orthorhombic Hf3N2O3 (Cmcm) | r²SCAN | lattice parameter a: 4.022 Å | cell parameter along the b axis: 10.46 Å | c-axis lattice parameter: 10.49 Å | density ρ: 9.206 g cm⁻³ | ⟨dNN⟩: 2.079 Å | minimum first-shell distance around O: 2.056 Å
LaNi2Si3 (P6/mmm), +1.6% biaxial strain in the (0001) plane | GGA-PBEsol | lattice parameter a: 5.274 Å | c-axis lattice parameter: 3.773 Å | density ρ: 6.221 g cm⁻³ | ⟨dNN⟩: 2.528 Å | minimum first-shell distance around La: 3.045 Å | longest La–neighbour distance in the first coordination sphere: 3.243 Å
rhombohedral Hf2Ta3C5 (R-3m), external pressure of 1.5 GPa | GGA-PBE | lattice parameter a: 3.206 Å | c-axis lattice parameter: 39.27 Å | density ρ: 13.68 g cm⁻³ | ⟨dNN⟩: 2.257 Å | minimum first-shell distance around Ta: 2.242 Å | longest Ta–neighbour distance in the first coordination sphere: 2.250 Å
defect chalcopyrite ZnGa2Se4 (I-4), +1% biaxial strain in the (001) plane | GGA-PBEsol | lattice parameter a: 5.560 Å | c-axis lattice parameter: 10.76 Å | density ρ: 5.199 g cm⁻³ | ⟨dNN⟩: 2.430 Å | minimum first-shell distance around Se: 2.425 Å | longest Se–neighbour distance in the first coordination sphere: 2.461 Å; vs observed: unstrained ZnGa2Se4 (defect chalcopyrite, I-4): a = 5.496, c = 10.99 Å (298 K, structure assignment uncertain), density = 5.21 g/cm³ (structure uncertain)
trigonal zinc sulfide (P3m1), under uniaxial strain of -2.4% in the [0001] direction | GGA-PBEsol | lattice parameter a: 3.812 Å | c-axis lattice parameter: 30.20 Å | density ρ: 4.256 g cm⁻³ | ⟨dNN⟩: 2.301 Å | minimum first-shell distance around Zn: 2.300 Å | longest Zn–neighbour distance in the first coordination sphere: 2.318 Å; vs observed: unstrained ZnS (wurtzite, P63mc): density = 4.1 g/cm³ (synthetic)
monoclinic PtPdSe4 (P2_1/c), under uniaxial strain of +1% in the [010] direction | rev-vdW-DF2 | lattice parameter a: 5.918 Å | cell parameter along the b axis: 7.869 Å | c-axis lattice parameter: 5.777 Å | density ρ: 7.622 g cm⁻³ | ⟨dNN⟩: 2.448 Å | minimum first-shell distance around Se: 2.439 Å
In2GaAl3As6 (Cm), +1% biaxial strain in the (010) plane | GGA-PBE | lattice parameter a: 18.29 Å | cell parameter along the b axis: 4.134 Å | c-axis lattice parameter: 8.408 Å | density ρ: 4.453 g cm⁻³ | ⟨dNN⟩: 2.525 Å | minimum first-shell distance around Ga: 2.518 Å
GaB2N2P (Cm) | GGA-PBEsol | lattice parameter a: 14.77 Å | cell parameter along the b axis: 2.932 Å | c-axis lattice parameter: 8.842 Å | density ρ: 3.192 g cm⁻³ | ⟨dNN⟩: 1.546 Å | β angle of the conventional unit cell: 125.2 °
WMoS3Se, sheet | GGA-PBEsol | lattice parameter a: 3.177 Å | cell parameter along the b axis: 5.494 Å | ⟨dNN⟩: 2.412 Å | thickness excluding van der Waals radii: 3.278 Å
ScIn2AlO6 (Cm), +1% biaxial strain in the (010) plane | DFT-LDA | lattice parameter a: 11.59 Å | cell parameter along the b axis: 3.086 Å | c-axis lattice parameter: 6.679 Å | density ρ: 5.713 g cm⁻³ | ⟨dNN⟩: 1.973 Å | minimum first-shell distance around Sc: 1.932 Å
orthorhombic barium hydride, under uniaxial strain of -1.2% in the [100] direction | GGA-PBEsol | lattice parameter a: 6.552 Å | cell parameter along the b axis: 4.125 Å | c-axis lattice parameter: 7.717 Å | density ρ: 4.438 g cm⁻³ | ⟨dNN⟩: 2.624 Å | minimum first-shell distance around Ba: 2.549 Å; vs observed: BaH2 (orthorhombic cotunnite-type, Pnma): a = 6.782, b = 4.16, c = 7.843 Å (298 K, Pnma setting, neutron powder diffraction, on the paper's own axes); unstrained BaH2 (Pnma): density = 4.2 g/cm³ (273 K)
orthorhombic ordered Hf0.25Zr0.5Ti0.25O2 (Pmm2), external pressure of 3 GPa | GGA-PBEsol | lattice parameter a: 3.531 Å | cell parameter along the b axis: 4.973 Å | c-axis lattice parameter: 7.006 Å | density ρ: 7.245 g cm⁻³ | ⟨dNN⟩: 2.122 Å | minimum first-shell distance around O: 2.081 Å
Co2ZrSi6 (P-3m1), -2% biaxial strain in the (11-20) plane | GGA-PBE | lattice parameter a: 3.651 Å | c-axis lattice parameter: 11.02 Å | density ρ: 4.837 g cm⁻³ | ⟨dNN⟩: 2.311 Å | minimum first-shell distance around Zr: 2.707 Å | longest Zr–neighbour distance in the first coordination sphere: 2.985 Å
trigonal Y2MgSe4 (P3m1), external pressure of 1.5 GPa | GGA-PBEsol | lattice parameter a: 4.611 Å | c-axis lattice parameter: 11.80 Å | density ρ: 3.961 g cm⁻³ | ⟨dNN⟩: 2.596 Å | mean bond length between the Mg site and its 4 nearest neighbours: 2.655 Å
NiAs-type SnCu | GGA-PBE | lattice parameter a: 4.201 Å | c-axis lattice parameter: 5.070 Å | density ρ: 7.810 g cm⁻³ | ⟨dNN⟩: 2.636 Å; vs observed: a = 4.198, c = 5.096 Å (NiAs type)
orthorhombic CaCdZn2O4 (Amm2) | GGA-PBEsol | lattice parameter a: 3.434 Å | cell parameter along the b axis: 7.913 Å | c-axis lattice parameter: 8.657 Å | density ρ: 4.902 g cm⁻³ | ⟨dNN⟩: 2.025 Å | minimum first-shell distance around Zn: 1.975 Å
trigonal ordered In0.5Ga0.5Se0.75Te0.25 (P3m1) | PBE+D3(BJ) | lattice parameter a: 3.970 Å | c-axis lattice parameter: 16.48 Å | density ρ: 5.417 g cm⁻³ | ⟨dNN⟩: 2.605 Å
orthorhombic KLaTi2O6 (Pmm2), under uniaxial strain of -2.4% in the [001] direction | GGA-PBE | lattice parameter a: 3.940 Å | cell parameter along the b axis: 7.903 Å | c-axis lattice parameter: 3.905 Å | density ρ: 5.049 g cm⁻³ | ⟨dNN⟩: 2.096 Å | minimum first-shell distance around Ti: 1.916 Å
monoclinic Sc2In2AlGaN6 (Pm) | GGA-PBE | lattice parameter a: 5.537 Å | cell parameter along the b axis: 3.178 Å | c-axis lattice parameter: 7.675 Å | density ρ: 6.151 g cm⁻³ | ⟨dNN⟩: 2.179 Å | β angle of the conventional unit cell: 90.19 °
trigonal Ge2Sc2Te5 (P-3m1), ε_biax = -1% in the (0001) plane | rev-vdW-DF2 | lattice parameter a: 4.129 Å | c-axis lattice parameter: 17.18 Å | density ρ: 5.716 g cm⁻³ | ⟨dNN⟩: 2.906 Å | minimum first-shell distance around Ge: 2.952 Å | longest Ge–neighbour distance in the first coordination sphere: 2.979 Å
monoclinic LuGa3O6 (Cm) | GGA-PBE | lattice parameter a: 12.83 Å | cell parameter along the b axis: 3.207 Å | c-axis lattice parameter: 6.027 Å | density ρ: 6.594 g cm⁻³ | ⟨dNN⟩: 1.910 Å | β angle of the conventional unit cell: 102.8 °
monoclinic CaVF5 (C2/c) | PBE+U | lattice parameter a: 9.157 Å | cell parameter along the b axis: 6.574 Å | c-axis lattice parameter: 7.803 Å | β angle of the conventional unit cell: 115.3 °
anti-K2NiF4-type Ba4Sb2O | GGA-PBE | lattice parameter a: 5.285 Å | c-axis lattice parameter: 18.42 Å | density ρ: 5.220 g cm⁻³ | ⟨dNN⟩: 3.040 Å; vs observed: a = 5.116, c = 17.946 Å (diffraction)
Fe2ZrSi2 (I4/mmm), -2.4% biaxial strain in the (001) plane | GGA-PBEsol | lattice parameter a: 3.716 Å | c-axis lattice parameter: 9.567 Å | density ρ: 6.514 g cm⁻³ | ⟨dNN⟩: 2.350 Å | minimum first-shell distance around Fe: 2.217 Å | longest Fe–neighbour distance in the first coordination sphere: 2.217 Å